Simulation summary

Ba1 F7 Mn2 [C2/c] by PBE+U → highest spin moment of any atom 4.320 Bohr magnetons
MgTi2O4 spinel [Fd-3m] by hybrid DFT (HSE06) → highest spin moment of any atom 0.649 Bohr magnetons
nickel stannate [R-3] by DFT (PBEsol) → highest spin moment of any atom 1.570 Bohr magnetons
Cs1 H3 Mn1 [Pm-3m] by PW91 → highest spin moment of any atom 4.172 Bohr magnetons
Ni1 P8 W1 [P-31c] by DFT (PBE) → highest spin moment of any atom 0.000 Bohr magnetons
Co1 Mn1 P1 [Pnma] by DFT (PBE) → highest spin moment of any atom 2.740 Bohr magnetons
Na3 O4 Rb2 V1 [Ibam] by DFT (r2SCAN) → highest spin moment of any atom 1.750 Bohr magnetons
Nd2MnO4 [Fmmm] by hybrid DFT (HSE06) → highest spin moment of any atom 3.708 Bohr magnetons
Br1 Mn1 N1 [P-6m2], under an applied pressure of 4 GPa by LDA+U (remark: not the ground state) → highest spin moment of any atom 4.055 Bohr magnetons
MnGa4 [Im-3m] by DFT-LDA → highest spin moment of any atom 0.860 Bohr magnetons [experiment: ordered moment 0.8 μB (cubic PtHg4 type, for Mn, 1.5 K, neutron powder diffraction)]
Mn2 O6 Ti1 Zr1 [R3], under uniaxial strain of +0.5% in the [1-100] direction by PBE+U → highest spin moment of any atom 4.530 Bohr magnetons
Mn2 Te3 [R-3c] by hybrid DFT (HSE06) → highest spin moment of any atom 3.903 Bohr magnetons
gadolinia [P-4m2] by hybrid DFT (HSE06) → highest spin moment of any atom 6.841 Bohr magnetons
F7 In1 Mn1 Na2 [Ima2] by PBE+U → highest spin moment of any atom 4.660 Bohr magnetons
MnSbO3 [P4mm] by DFT-LDA → highest spin moment of any atom 3.226 Bohr magnetons
Cu1 Mn1 Sb1 [I-4m2], -1% (100) biaxial strain by DFT (PBE) → highest spin moment of any atom 3.883 Bohr magnetons, strain energy 1.632 meV atom⁻¹, mean in-plane stress (negative in compression) -1.430 GPa [experiment: unstrained Cu1 Mn1 Sb1 (F-43m): ordered moment 3.8 μB (single crystal, for Mn, single-crystal neutron diffraction at low temperature)]
Bi1 Fe2 O6 P1 [R3m], AFM, alternating (10-11) planes by DFT-LDA → highest spin moment of any atom 3.572 Bohr magnetons
Mo3 Re1 S8 [P-6m2], +1% (0001) biaxial strain by PBE+D3(BJ) (remark: doubtful) → highest spin moment of any atom 0.386 Bohr magnetons
Cr1 I6 O18 Rb2 [P-1] by PBE+U → highest spin moment of any atom 2.170 Bohr magnetons
Zr2MoTiSe8, sheet by hybrid DFT (HSE06) → highest spin moment of any atom 0.445 Bohr magnetons
Mo1 W1 Zn12 [R-3m], -4.5% (0001) biaxial strain by DFT (PBEsol) → highest spin moment of any atom 0.000 Bohr magnetons
MgNiO2 [R-3m] by DFT (PBEsol) → highest spin moment of any atom 1.534 Bohr magnetons
K4CuNiF8 [P4/mmm] by DFT (r2SCAN) → highest spin moment of any atom 1.780 Bohr magnetons
Cs1 F6 Tl1 V1 [Imma] by DFT (r2SCAN) → highest spin moment of any atom 1.130 Bohr magnetons